- NaLi2Sc3N3Cl3 in #8, -1.2% equibiaxial strain in (010): PBEsol average volume per atom 14.4 Å³/atom
- Cs2AgBiIBr5 in #107, pressurized to 2 GPa: PBE average volume per atom 36.5 Å³/atom
- MnFe3 in Pmm2, -1.6% biaxial strain in the (010) plane: PBEsol average volume per atom 9.7 Å³/atom
- TaRu in P4/mmm, +2.4% uniaxial strain along [100]: WC average volume per atom 15.7 Å³/atom [measured: unstrained TaRu (P4/mmm): volume = 15.79 Å³/atom (diffraction)]